Relaxed structures from a DFT study of interstitial Co in MoS2 (R3m)

They can include metastable forms and reference structures, such as a clean host or a free molecule. Learned potentials proposed many of the starting structures, and made any amorphous part.

A periodic cell (CoMo16S32, charge +1, atomic moments summing to 1.9 μB), relaxed in r2SCAN+rVV10 with forces of up to 0.37 eV/Å left:
49
Lattice="6.3508 -3.6667 -6.1949 0 7.3333 -6.1949 6.3508 3.6667 6.1949" pbc="T T T"
S 6.351 3.68 -7.756
S 9.529 3.671 -7.74
S 11.113 6.425 -7.65
Mo 6.374 -3.651 -6.167
Mo 7.915 -0.9 -6.228
Mo 6.348 1.84 -6.209
Mo 9.511 1.83 -6.2
Mo 1.586 4.583 -6.191
Mo 4.763 4.586 -6.199
Mo 7.939 4.583 -6.191
Mo 11.113 4.556 -6.163
Mo 3.172 7.319 -6.198
Mo 6.354 7.318 -6.199
S 4.762 0.923 -4.657
S 7.923 0.919 -4.655
S 6.345 -1.806 -4.641
S 3.179 3.665 -4.644
S 6.345 3.665 -4.644
S 9.511 3.654 -4.628
S 1.595 6.407 -4.626
S 4.762 6.413 -4.644
S 7.93 6.407 -4.627
S 11.113 6.421 -4.626
S 4.761 -0.916 -1.562
S 3.162 1.823 -1.574
S 6.361 1.823 -1.575
S 9.532 1.826 -1.567
S 1.583 4.601 -1.577
S 4.761 4.592 -1.563
S 7.939 4.601 -1.578
S 11.112 4.59 -1.569
S 9.522 7.346 -1.561
S 7.943 -0.917 -1.549
S 6.345 7.338 -1.545
Mo 4.762 2.74 -0.054
Mo 9.502 0.016 0.028
Mo 7.961 2.767 -0.034
Mo 11.114 2.752 -0.013
Mo 6.365 5.497 -0.006
Mo 9.527 5.506 -0.014
S 3.102 1.829 1.529
S 6.424 1.828 1.529
S 4.762 4.579 1.548
S 7.952 4.585 1.539
S 9.53 1.86 1.553
S 6.364 7.321 1.567
Co 4.765 2.658 2.634
S 7.931 2.75 4.647
S 6.342 5.493 4.628

A periodic cell (CoMo16S32, charge +1, atomic moments summing to 2 μB), relaxed in r2SCAN+rVV10 with forces of up to 0.17 eV/Å left:
49
Lattice="6.3508 -3.6667 -6.1949 0 7.3333 -6.1949 6.3508 3.6667 6.1949" pbc="T T T"
S 9.476 3.643 -7.791
S 4.762 6.405 -7.759
S 6.354 -1.811 -7.741
S 4.761 0.919 -7.734
S 7.923 0.907 -7.743
S 3.194 3.663 -7.744
S 6.33 3.664 -7.745
Mo 4.763 -0.917 -6.18
Mo 7.938 -0.914 -6.179
Mo 3.175 1.834 -6.181
Mo 6.351 1.834 -6.183
Mo 1.598 4.596 -6.208
Mo 4.764 4.582 -6.181
Mo 7.93 4.596 -6.21
S 9.54 3.677 -4.677
S 1.593 6.421 -4.652
S 7.934 6.419 -4.653
S 11.114 6.403 -4.675
S 6.352 -1.841 -4.634
S 4.764 0.918 -4.623
S 7.948 0.925 -4.635
S 3.166 3.674 -4.633
S 6.362 3.674 -4.635
S 4.763 6.462 -4.647
Co 4.773 8.258 -2.879
S 7.936 -0.912 -1.581
S 11.114 -0.857 -1.593
S 3.162 1.844 -1.565
S 6.363 1.844 -1.564
S 4.763 4.584 -1.581
S 6.403 7.308 -1.593
S 9.519 1.856 -1.545
S 7.952 4.572 -1.545
Mo 0.016 0.003 -0.014
Mo 3.172 0 -0.031
Mo 6.355 -0.001 -0.032
Mo 9.511 0.002 -0.014
Mo 4.763 2.756 -0.032
Mo 7.938 2.752 0.018
Mo 3.182 5.488 -0.016
Mo 6.344 5.488 -0.014
Mo 4.764 8.252 -0.045
S 4.762 4.582 1.542
S 6.337 7.344 1.52
S 3.216 1.813 1.55
S 6.305 1.81 1.552
S 9.525 1.823 1.561
S 7.928 4.591 1.562
S 7.94 2.755 4.615

A periodic cell (CoMo16S32, charge +2, net moment 3 μB), relaxed in HSE06 with forces of up to 0.15 eV/Å left:
49
Lattice="6.3508 -3.6667 -6.1949 0 7.3333 -6.1949 6.3508 3.6667 6.1949" pbc="T T T"
Co 7.939 4.588 -9.204
S 6.312 3.646 -7.778
Mo 6.354 1.814 -6.255
Mo 4.749 4.594 -6.254
Mo 7.94 4.584 -6.251
S 6.373 -1.843 -4.727
S 4.768 0.922 -4.701
S 7.94 0.91 -4.718
S 3.183 3.668 -4.701
S 6.349 3.666 -4.726
S 9.531 3.666 -4.726
S 1.589 6.439 -4.729
S 4.757 6.422 -4.718
S 7.94 6.422 -4.727
S 11.122 6.422 -4.718
S 4.758 -0.913 -1.608
S 7.939 -0.869 -1.584
S 3.192 1.844 -1.598
S 6.349 1.856 -1.582
S 9.529 1.856 -1.582
S 1.588 4.578 -1.607
S 4.78 4.574 -1.582
S 7.939 4.587 -1.574
S 11.098 4.574 -1.582
S 3.215 7.312 -1.583
S 6.369 7.327 -1.582
S 9.509 7.327 -1.582
Mo 3.183 -0.004 -0.083
Mo 6.334 0.009 -0.061
Mo 9.546 0.009 -0.061
Mo 1.589 2.757 -0.082
Mo 3.175 5.481 -0.06
Mo 4.78 8.261 -0.059
Mo 7.94 2.749 -0.037
Mo 4.775 2.756 -0.039
Mo 11.105 2.756 -0.039
Mo 6.352 5.501 -0.037
Mo 9.529 5.501 -0.037
Mo 7.94 8.238 -0.038
S 3.156 1.823 1.467
S 6.353 1.829 1.492
S 9.526 1.829 1.492
S 4.761 4.589 1.493
S 7.94 4.584 1.502
S 6.345 7.335 1.494
S 7.939 2.732 4.598
S 4.769 2.754 4.587
S 6.335 5.511 4.597
Mo 6.346 3.663 6.112

A periodic cell (CoMo16S32, charge +1, net moment 2 μB), relaxed in HSE06 with forces of up to 0.31 eV/Å left:
49
Lattice="6.3508 -3.6667 -6.1949 0 7.3333 -6.1949 6.3508 3.6667 6.1949" pbc="T T T"
Co 7.943 4.565 -9.085
S 6.299 3.636 -7.76
Mo 4.762 -0.916 -6.18
Mo 3.177 1.832 -6.18
Mo 6.356 1.818 -6.207
Mo 1.59 4.58 -6.177
Mo 4.754 4.593 -6.208
Mo 7.941 4.582 -6.242
S 6.389 -1.853 -4.672
S 4.773 0.921 -4.651
S 7.94 0.911 -4.672
S 3.188 3.671 -4.651
S 6.367 3.676 -4.694
S 9.514 3.676 -4.693
S 4.761 6.419 -4.674
S 7.94 6.399 -4.696
S 11.12 6.42 -4.674
S 1.59 6.461 -4.672
S 4.762 -0.916 -1.561
S 7.94 -0.861 -1.57
S 1.589 4.582 -1.558
S 3.231 7.302 -1.564
S 3.191 1.843 -1.548
S 12.689 1.843 -1.548
S 6.348 1.853 -1.529
S 9.532 1.853 -1.529
S 4.781 4.571 -1.527
S 7.94 4.584 -1.52
S 11.099 4.571 -1.528
S 6.374 7.327 -1.527
S 9.506 7.327 -1.528
S 7.94 10.066 -1.546
Mo 3.181 -0.002 -0.033
Mo 6.339 0.001 -0.016
Mo 9.542 0.001 -0.016
Mo 7.941 2.747 0.013
Mo 1.59 2.753 -0.032
Mo 4.768 2.75 0.016
Mo 3.174 5.485 -0.012
Mo 6.353 5.499 0.015
Mo 4.777 8.259 -0.013
S 3.14 1.812 1.523
S 6.353 1.82 1.541
S 9.528 1.82 1.541
S 4.757 4.588 1.544
S 6.342 7.338 1.545
S 7.941 4.581 1.554
S 4.768 2.751 4.635
Mo 6.349 3.665 6.162

A periodic cell (CoMo16S32, net moment 1 μB), relaxed in HSE06 with forces of up to 0.29 eV/Å left:
49
Lattice="6.3508 -3.6667 -6.1949 0 7.3333 -6.1949 6.3508 3.6667 6.1949" pbc="T T T"
Mo 6.369 3.683 -12.356
S 7.925 0.934 -7.76
S 3.17 3.676 -7.742
S 6.353 3.677 -7.742
S 9.533 3.673 -7.727
S 1.575 6.423 -7.728
S 7.95 6.42 -7.729
S 11.11 6.432 -7.631
Mo 7.904 -0.884 -6.223
Mo 6.345 1.842 -6.213
Mo 9.49 1.835 -6.209
Mo 4.761 4.588 -6.207
Mo 7.943 4.587 -6.199
Mo 11.112 4.566 -6.165
Mo 3.186 7.307 -6.213
Mo 6.341 7.303 -6.215
Mo 9.505 7.35 -6.16
S 6.348 -1.805 -4.654
S 4.761 0.928 -4.674
S 7.917 0.928 -4.671
S 3.177 3.668 -4.672
S 6.345 3.669 -4.671
S 9.51 3.652 -4.654
S 1.61 6.41 -4.654
S 4.763 6.409 -4.664
S 7.915 6.408 -4.653
S 11.113 6.42 -4.636
S 4.761 -0.924 -1.56
S 7.946 4.6 -1.565
S 11.112 4.583 -1.551
S 3.177 1.836 -1.54
S 6.351 1.831 -1.543
S 9.534 1.823 -1.542
S 12.694 1.823 -1.542
S 4.76 4.575 -1.533
S 6.341 7.338 -1.531
Mo 4.769 2.735 0
Mo 7.971 2.778 -0.03
Mo 11.114 2.751 -0.008
Mo 6.38 5.498 -0.013
Mo 9.528 5.507 -0.018
Mo 7.932 8.254 -0.004
S 3.064 1.813 1.542
S 6.464 1.808 1.533
S 9.529 1.862 1.54
S 4.76 4.609 1.519
S 7.955 4.591 1.523
S 6.364 7.318 1.54
Co 4.771 2.621 2.617

A periodic cell (CoMo16S32, charge -1), relaxed in HSE06 with forces of up to 0.16 eV/Å left:
49
Lattice="6.3508 -3.6667 -6.1949 0 7.3333 -6.1949 6.3508 3.6667 6.1949" pbc="T T T"
S 4.762 0.916 -7.739
S 7.933 0.918 -7.736
S 3.174 3.669 -7.741
S 6.349 3.669 -7.741
S 4.761 6.418 -7.738
Mo 7.93 -0.901 -6.199
Mo 6.347 1.835 -6.203
Mo 9.508 1.831 -6.202
Mo 4.763 4.584 -6.203
Mo 7.943 4.585 -6.21
Mo 3.181 7.318 -6.203
Mo 6.344 7.318 -6.204
S 6.347 -1.83 -4.665
S 4.762 0.915 -4.67
S 7.928 0.923 -4.658
S 3.172 3.669 -4.673
S 6.353 3.67 -4.672
S 9.521 3.664 -4.668
S 1.588 6.412 -4.668
S 4.762 6.411 -4.661
S 7.937 6.413 -4.669
S 11.113 6.413 -4.681
S 1.586 -0.911 -1.545
S 7.937 -0.911 -1.546
S 0.007 1.833 -1.541
S 3.19 1.844 -1.516
S 6.333 1.844 -1.517
S 9.518 1.834 -1.542
S 4.761 4.564 -1.517
S 7.941 4.584 -1.542
S 3.178 7.326 -1.544
S 6.346 7.326 -1.544
Mo 0.007 0.002 -0.007
Mo 9.518 0.002 -0.008
Mo 4.762 2.747 0.031
Mo 11.114 2.746 -0.012
Mo 7.945 2.765 -0.006
Mo 6.368 5.497 -0.007
Mo 9.528 5.501 -0.009
Mo 4.763 8.237 -0.009
Mo 7.933 8.251 -0.015
S 9.528 1.836 1.529
S 7.947 4.589 1.536
S 6.354 7.33 1.526
S 3.129 1.809 1.609
S 6.394 1.81 1.609
S 4.762 4.632 1.608
Co 4.763 2.744 2.53
S 4.763 2.746 4.631

A periodic cell (CoMo16S32, charge +3), relaxed in HSE06 with forces of up to 0.28 eV/Å left:
49
Lattice="6.3508 -3.6667 -6.1949 0 7.3333 -6.1949 6.3508 3.6667 6.1949" pbc="T T T"
Co 7.94 4.602 -9.256
S 6.357 3.674 -7.839
Mo 6.377 1.821 -6.277
Mo 4.769 4.611 -6.275
Mo 7.94 4.586 -6.249
S 6.429 -1.877 -4.665
S 4.785 0.935 -4.707
S 7.939 0.929 -4.718
S 3.206 3.676 -4.706
S 6.358 3.672 -4.745
S 9.522 3.672 -4.744
S 4.778 6.413 -4.72
S 7.94 6.419 -4.749
S 11.101 6.414 -4.72
S 1.589 6.487 -4.674
S 4.736 -0.902 -1.622
S 7.94 -0.923 -1.64
S 3.188 1.839 -1.568
S 12.69 1.839 -1.568
S 6.336 1.864 -1.575
S 9.542 1.864 -1.574
S 1.589 4.551 -1.615
S 4.778 4.562 -1.569
S 7.94 4.592 -1.566
S 11.101 4.562 -1.569
S 3.172 7.34 -1.644
S 6.377 7.333 -1.57
S 9.502 7.334 -1.57
S 7.939 10.063 -1.569
Mo 3.178 -0.005 -0.06
Mo 6.328 -0.011 -0.092
Mo 9.552 -0.011 -0.092
Mo 1.588 2.748 -0.056
Mo 3.152 5.488 -0.082
Mo 4.761 8.277 -0.08
Mo 4.766 2.749 -0.009
Mo 7.94 2.749 -0.037
Mo 11.113 2.749 -0.009
Mo 6.345 5.503 -0.029
Mo 9.535 5.504 -0.029
Mo 7.94 8.245 -0.006
S 3.099 1.788 1.529
S 6.36 1.809 1.482
S 9.519 1.81 1.482
S 4.743 4.601 1.488
S 7.94 4.582 1.504
S 6.323 7.343 1.489
S 4.792 2.765 4.573
Mo 6.35 3.662 6.135

A periodic cell (CoMo16S32, charge +3, net moment 2 μB), relaxed in HSE06 with forces of up to 0.23 eV/Å left:
49
Lattice="6.3508 -3.6667 -6.1949 0 7.3333 -6.1949 6.3508 3.6667 6.1949" pbc="T T T"
Co 7.939 4.569 -9.188
S 6.31 3.626 -7.768
Mo 6.356 1.791 -6.25
Mo 4.749 4.575 -6.246
Mo 7.94 4.561 -6.242
S 6.372 -1.86 -4.729
S 4.769 0.901 -4.703
S 7.94 0.887 -4.719
S 6.348 3.648 -4.723
S 9.531 3.648 -4.723
S 3.184 3.653 -4.697
S 1.589 6.426 -4.725
S 4.757 6.409 -4.715
S 7.94 6.407 -4.724
S 11.123 6.409 -4.714
S 4.755 -0.934 -1.603
S 7.939 -0.892 -1.578
S 3.191 1.82 -1.596
S 6.348 1.832 -1.578
S 9.531 1.832 -1.577
S 1.588 4.556 -1.602
S 4.78 4.553 -1.573
S 7.939 4.567 -1.562
S 11.099 4.553 -1.573
S 3.217 7.293 -1.573
S 6.371 7.311 -1.569
S 9.507 7.311 -1.569
S 7.939 10.045 -1.59
Mo 3.183 -0.025 -0.081
Mo 6.333 -0.017 -0.059
Mo 9.547 -0.017 -0.059
Mo 1.589 2.732 -0.084
Mo 3.172 5.457 -0.055
Mo 4.78 8.242 -0.051
Mo 4.773 2.731 -0.041
Mo 7.94 2.724 -0.037
Mo 11.107 2.73 -0.04
Mo 6.35 5.479 -0.031
Mo 9.53 5.479 -0.031
Mo 7.94 8.22 -0.029
S 3.157 1.806 1.466
S 6.352 1.81 1.489
S 9.527 1.809 1.49
S 4.759 4.567 1.491
S 7.94 4.564 1.499
S 6.345 7.32 1.498
S 4.772 2.733 4.592
S 6.337 5.487 4.6
Mo 6.346 3.641 6.114

A periodic cell (CoMo16S32, charge +2, net moment 3 μB), relaxed in DD-RSH-CAM with forces of up to 0.24 eV/Å left:
49
Lattice="6.3508 -3.6667 -6.1949 0 7.3333 -6.1949 6.3508 3.6667 6.1949" pbc="T T T"
Co 7.939 4.587 -9.234
S 6.306 3.642 -7.762
Mo 6.353 1.812 -6.247
Mo 4.746 4.595 -6.247
Mo 7.94 4.584 -6.236
S 6.362 -1.838 -4.744
S 4.764 0.919 -4.701
S 7.94 0.904 -4.715
S 3.179 3.667 -4.7
S 6.346 3.665 -4.716
S 9.534 3.665 -4.716
S 1.589 6.427 -4.745
S 4.752 6.425 -4.716
S 7.94 6.425 -4.717
S 11.128 6.425 -4.715
S 4.763 -0.915 -1.606
S 7.939 -0.861 -1.568
S 3.194 1.846 -1.605
S 6.351 1.853 -1.583
S 9.527 1.853 -1.583
S 1.588 4.584 -1.604
S 4.779 4.578 -1.582
S 7.939 4.587 -1.573
S 11.099 4.577 -1.582
S 3.222 7.309 -1.567
S 6.366 7.327 -1.583
S 9.512 7.327 -1.583
Mo 3.184 -0.005 -0.091
Mo 6.333 0.01 -0.053
Mo 9.547 0.01 -0.053
Mo 1.589 2.759 -0.09
Mo 3.176 5.479 -0.052
Mo 4.783 8.262 -0.052
Mo 7.94 2.748 -0.037
Mo 4.778 2.758 -0.046
Mo 11.102 2.758 -0.046
Mo 6.351 5.501 -0.038
Mo 9.529 5.501 -0.038
Mo 7.94 8.234 -0.045
S 3.166 1.829 1.45
S 6.352 1.833 1.493
S 9.527 1.833 1.494
S 4.764 4.586 1.494
S 7.94 4.584 1.5
S 6.349 7.334 1.495
S 7.939 2.73 4.59
S 4.765 2.752 4.589
S 6.333 5.512 4.59
Mo 6.345 3.662 6.104

A periodic cell (CoMo16S32, charge +1, net moment 2 μB), relaxed in DD-RSH-CAM with forces of up to 0.22 eV/Å left:
49
Lattice="6.3508 -3.6667 -6.1949 0 7.3333 -6.1949 6.3508 3.6667 6.1949" pbc="T T T"
Co 7.942 4.567 -9.12
S 6.292 3.633 -7.732
Mo 4.759 -0.915 -6.189
Mo 3.177 1.832 -6.18
Mo 6.354 1.816 -6.196
Mo 1.59 4.574 -6.188
Mo 4.751 4.591 -6.198
Mo 7.941 4.581 -6.223
S 6.378 -1.848 -4.696
S 4.769 0.916 -4.65
S 7.94 0.901 -4.668
S 6.362 3.673 -4.679
S 9.519 3.673 -4.679
S 1.59 6.447 -4.697
S 4.751 6.425 -4.67
S 7.941 6.404 -4.681
S 11.13 6.425 -4.67
S 3.18 3.67 -4.649
S 4.771 -0.921 -1.559
S 3.194 1.845 -1.561
S 12.686 1.845 -1.561
S 1.589 4.593 -1.556
S 7.94 10.063 -1.56
S 7.94 -0.852 -1.542
S 6.352 1.848 -1.53
S 9.528 1.848 -1.53
S 4.778 4.577 -1.528
S 7.94 4.584 -1.519
S 11.101 4.577 -1.528
S 3.238 7.299 -1.537
S 6.367 7.326 -1.53
S 9.513 7.326 -1.53
Mo 3.184 -0.004 -0.048
Mo 6.339 0.003 -0.005
Mo 9.543 0.004 -0.005
Mo 7.941 2.747 0.013
Mo 1.59 2.757 -0.046
Mo 4.772 2.752 0.006
Mo 3.176 5.483 -0.001
Mo 6.353 5.499 0.014
Mo 4.779 8.258 -0.002
S 3.151 1.819 1.499
S 6.35 1.827 1.542
S 9.53 1.827 1.542
S 4.761 4.582 1.545
S 6.35 7.337 1.546
S 7.94 4.581 1.553
S 4.758 2.746 4.636
Mo 6.347 3.663 6.147

A periodic cell (CoMo16S32, charge +1, net moment 4 μB), relaxed in DD-RSH-CAM with forces of up to 0.19 eV/Å left:
49
Lattice="6.3508 -3.6667 -6.1949 0 7.3333 -6.1949 6.3508 3.6667 6.1949" pbc="T T T"
Co 7.941 4.577 -9.186
S 4.755 0.912 -7.727
S 6.313 3.645 -7.707
Mo 3.174 1.834 -6.191
Mo 6.363 1.803 -6.191
Mo 4.733 4.601 -6.198
Mo 7.945 4.574 -6.163
S 6.364 -1.839 -4.694
S 4.761 0.91 -4.659
S 7.94 0.899 -4.66
S 3.171 3.666 -4.654
S 6.334 3.661 -4.659
S 9.548 3.659 -4.656
S 1.589 6.434 -4.69
S 4.75 6.425 -4.671
S 7.939 6.436 -4.659
S 11.13 6.424 -4.669
S 4.759 -0.913 -1.555
S 3.19 1.844 -1.56
S 12.689 1.843 -1.56
S 1.589 4.582 -1.559
S 7.939 10.066 -1.563
S 7.939 -0.874 -1.52
S 6.356 1.845 -1.541
S 9.525 1.844 -1.539
S 4.774 4.579 -1.533
S 7.94 4.581 -1.533
S 3.217 7.31 -1.513
S 6.364 7.323 -1.544
S 9.516 7.322 -1.545
Mo 3.183 -0.002 -0.04
Mo 6.324 0.014 -0.002
Mo 9.557 0.01 -0.001
Mo 7.94 2.747 0.004
Mo 1.589 2.76 -0.039
Mo 4.786 2.752 -0.011
Mo 11.098 2.752 -0.009
Mo 3.168 5.47 0.004
Mo 6.357 5.499 0.004
Mo 7.943 8.225 -0.013
Mo 4.794 8.267 -0.002
S 3.166 1.828 1.501
S 6.355 1.834 1.541
S 9.525 1.833 1.541
S 4.77 4.575 1.535
S 7.94 4.583 1.542
S 6.36 7.333 1.54
S 4.768 2.752 4.639
Mo 6.346 3.665 6.155

A periodic cell (CoMo16S32, net moment 1 μB), relaxed in DD-RSH-CAM with forces of up to 0.21 eV/Å left:
49
Lattice="6.3508 -3.6667 -6.1949 0 7.3333 -6.1949 6.3508 3.6667 6.1949" pbc="T T T"
Mo 6.373 3.689 -12.333
S 7.91 0.939 -7.767
S 6.353 3.686 -7.743
S 9.534 3.686 -7.721
S 7.967 6.413 -7.726
S 11.1 6.424 -7.561
Mo 7.887 -0.874 -6.231
Mo 6.34 1.846 -6.218
Mo 9.47 1.847 -6.219
Mo 4.756 4.586 -6.212
Mo 7.944 4.588 -6.192
Mo 3.18 7.307 -6.216
Mo 6.358 7.292 -6.225
Mo 11.108 4.552 -6.133
Mo 9.494 7.353 -6.133
S 4.756 0.931 -4.68
S 7.907 0.932 -4.681
S 3.177 3.665 -4.672
S 6.338 3.67 -4.674
S 4.764 6.411 -4.678
S 6.35 -1.793 -4.645
S 9.494 3.642 -4.642
S 1.616 6.409 -4.643
S 7.908 6.397 -4.639
S 11.111 6.419 -4.61
S 4.758 -0.925 -1.566
S 6.38 1.816 -1.565
S 7.946 4.603 -1.572
S 11.106 4.581 -1.551
S 3.159 1.837 -1.55
S 9.545 1.81 -1.539
S 12.685 1.814 -1.539
S 4.751 4.586 -1.543
S 6.332 7.347 -1.519
S 9.51 7.348 -1.548
S 7.912 10.088 -1.523
Mo 4.795 2.72 -0.046
Mo 11.115 2.743 -0.005
Mo 7.983 2.775 -0.043
Mo 6.379 5.499 -0.02
Mo 9.521 5.509 -0.023
Mo 7.931 8.255 0.004
S 3.099 1.825 1.481
S 6.475 1.781 1.485
S 9.529 1.876 1.549
S 4.748 4.618 1.494
S 7.952 4.587 1.512
S 6.373 7.305 1.552
Co 4.83 2.646 2.679

A periodic cell (CoMo16S32, charge +3), relaxed in DD-RSH-CAM with forces of up to 0.36 eV/Å left:
49
Lattice="6.3508 -3.6667 -6.1949 0 7.3333 -6.1949 6.3508 3.6667 6.1949" pbc="T T T"
Co 7.94 4.6 -9.27
S 6.354 3.672 -7.834
Mo 6.371 1.819 -6.276
Mo 4.764 4.609 -6.274
Mo 7.94 4.585 -6.243
S 6.418 -1.869 -4.67
S 4.782 0.934 -4.705
S 7.939 0.932 -4.719
S 3.204 3.673 -4.704
S 6.355 3.671 -4.743
S 9.524 3.671 -4.743
S 4.779 6.412 -4.72
S 7.94 6.421 -4.749
S 11.1 6.413 -4.72
S 1.589 6.48 -4.677
S 4.735 -0.901 -1.621
S 7.939 -0.922 -1.639
S 3.188 1.841 -1.568
S 12.69 1.841 -1.567
S 6.337 1.865 -1.577
S 9.541 1.865 -1.577
S 1.589 4.552 -1.613
S 4.78 4.562 -1.572
S 7.939 4.592 -1.567
S 11.099 4.562 -1.572
S 3.175 7.339 -1.639
S 6.378 7.332 -1.572
S 9.501 7.332 -1.572
S 7.939 10.063 -1.566
Mo 3.18 -0.004 -0.058
Mo 6.327 -0.008 -0.091
Mo 9.552 -0.008 -0.091
Mo 1.589 2.75 -0.055
Mo 3.158 5.486 -0.081
Mo 4.766 8.276 -0.079
Mo 7.94 2.749 -0.037
Mo 4.769 2.751 -0.013
Mo 11.11 2.751 -0.013
Mo 6.346 5.502 -0.029
Mo 9.534 5.503 -0.029
Mo 7.94 8.242 -0.008
S 3.109 1.796 1.524
S 6.36 1.81 1.483
S 9.519 1.811 1.483
S 4.746 4.601 1.49
S 7.939 4.582 1.505
S 6.324 7.34 1.491
S 4.793 2.765 4.575
Mo 6.349 3.663 6.137

A periodic cell (CoMo16S32, charge +3, net moment 2 μB), relaxed in DD-RSH-CAM with forces of up to 0.30 eV/Å left:
49
Lattice="6.3508 -3.6667 -6.1949 0 7.3333 -6.1949 6.3508 3.6667 6.1949" pbc="T T T"
Co 7.939 4.569 -9.221
S 6.303 3.622 -7.753
Mo 6.355 1.789 -6.243
Mo 4.746 4.575 -6.239
Mo 7.94 4.562 -6.228
S 6.362 -1.855 -4.745
S 4.766 0.898 -4.702
S 7.94 0.882 -4.717
S 6.345 3.647 -4.714
S 9.534 3.647 -4.714
S 3.179 3.651 -4.696
S 1.589 6.413 -4.742
S 4.751 6.412 -4.712
S 7.94 6.41 -4.715
S 11.129 6.412 -4.712
S 4.76 -0.936 -1.6
S 7.939 -0.883 -1.563
S 3.192 1.821 -1.602
S 6.351 1.829 -1.578
S 9.528 1.829 -1.578
S 1.588 4.561 -1.599
S 4.779 4.557 -1.574
S 7.939 4.567 -1.562
S 11.1 4.556 -1.574
S 3.224 7.289 -1.558
S 6.367 7.31 -1.57
S 9.511 7.31 -1.57
S 7.939 10.043 -1.597
Mo 3.184 -0.027 -0.088
Mo 6.332 -0.015 -0.051
Mo 9.548 -0.015 -0.051
Mo 1.589 2.733 -0.091
Mo 4.777 2.732 -0.047
Mo 7.94 2.723 -0.037
Mo 11.103 2.732 -0.046
Mo 3.174 5.456 -0.048
Mo 6.349 5.479 -0.032
Mo 9.531 5.479 -0.031
Mo 4.783 8.242 -0.044
Mo 7.94 8.215 -0.035
S 3.168 1.812 1.45
S 6.351 1.814 1.491
S 9.528 1.814 1.491
S 4.763 4.565 1.492
S 7.94 4.565 1.498
S 6.349 7.318 1.499
S 4.767 2.731 4.595
S 6.335 5.488 4.593
Mo 6.345 3.64 6.107

A periodic cell (CoMo16S32, charge -1), relaxed in DD-RSH-CAM with forces of up to 0.19 eV/Å left:
49
Lattice="6.3508 -3.6667 -6.1949 0 7.3333 -6.1949 6.3508 3.6667 6.1949" pbc="T T T"
S 4.762 0.916 -7.74
S 7.932 0.919 -7.736
S 3.177 3.667 -7.742
S 6.347 3.667 -7.741
S 4.761 6.416 -7.739
Mo 7.931 -0.898 -6.199
Mo 6.346 1.834 -6.202
Mo 9.506 1.829 -6.202
Mo 4.763 4.583 -6.202
Mo 7.942 4.582 -6.211
Mo 3.186 7.317 -6.206
Mo 6.339 7.317 -6.207
S 6.346 -1.83 -4.664
S 4.762 0.915 -4.667
S 7.925 0.925 -4.655
S 3.172 3.669 -4.672
S 6.352 3.669 -4.672
S 9.521 3.664 -4.668
S 1.588 6.412 -4.673
S 4.762 6.41 -4.657
S 7.937 6.413 -4.673
S 11.113 6.412 -4.688
S 4.762 10.079 -1.551
S 1.589 -0.911 -1.545
S 7.933 -0.912 -1.545
S 0.008 1.838 -1.542
S 3.189 1.845 -1.517
S 6.334 1.844 -1.518
S 9.516 1.838 -1.542
S 4.761 4.564 -1.522
S 7.942 4.586 -1.542
S 3.175 7.322 -1.545
S 6.348 7.322 -1.545
Mo 0.009 0.006 -0.009
Mo 9.516 0.006 -0.009
Mo 4.764 2.748 0.032
Mo 11.114 2.745 -0.012
Mo 7.945 2.768 -0.006
Mo 6.369 5.495 -0.008
Mo 9.53 5.5 -0.008
Mo 4.763 8.23 -0.011
Mo 7.935 8.249 -0.016
S 9.528 1.836 1.529
S 7.949 4.591 1.539
S 6.354 7.331 1.526
S 3.127 1.809 1.612
S 6.397 1.809 1.611
S 4.762 4.639 1.613
Co 4.763 2.746 2.529

A periodic cell (CoMo16S32, charge -1), relaxed in DD-RSH-CAM with forces of up to 0.20 eV/Å left:
49
Lattice="6.3508 -3.6667 -6.1949 0 7.3333 -6.1949 6.3508 3.6667 6.1949" pbc="T T T"
Mo 6.399 3.694 -12.338
S 7.918 0.93 -7.761
S 6.357 3.677 -7.748
S 9.531 3.677 -7.73
S 7.948 6.421 -7.731
S 11.111 6.409 -7.561
Mo 7.891 -0.886 -6.225
Mo 6.337 1.838 -6.22
Mo 9.479 1.843 -6.223
Mo 4.764 4.579 -6.213
Mo 7.94 4.596 -6.2
Mo 3.178 7.301 -6.214
Mo 6.345 7.3 -6.215
S 4.763 0.925 -4.677
S 7.911 0.928 -4.682
S 3.181 3.665 -4.677
S 6.344 3.666 -4.676
S 4.762 6.405 -4.673
S 6.346 -1.799 -4.644
S 9.489 3.644 -4.647
S 1.619 6.401 -4.647
S 7.905 6.401 -4.648
S 11.111 6.411 -4.633
S 4.761 -0.922 -1.56
S 3.15 1.833 -1.555
S 6.371 1.836 -1.553
S 7.956 4.598 -1.568
S 11.113 4.573 -1.559
S 9.517 7.344 -1.553
S 9.537 1.82 -1.542
S 12.69 1.819 -1.54
S 4.762 4.591 -1.545
S 6.345 7.343 -1.538
S 7.925 10.088 -1.535
Mo 4.757 2.725 -0.058
Mo 11.113 2.746 -0.007
Mo 7.989 2.783 -0.032
Mo 6.399 5.511 -0.028
Mo 9.539 5.504 -0.025
Mo 7.933 8.261 -0.005
Mo 9.474 0.031 0.051
Mo 4.768 8.181 0.055
S 7.966 4.594 1.513
S 4.763 4.679 1.515
S 3.045 1.768 1.561
S 6.476 1.771 1.555
S 9.53 1.869 1.551
S 6.388 7.309 1.551
Co 4.762 2.717 2.63
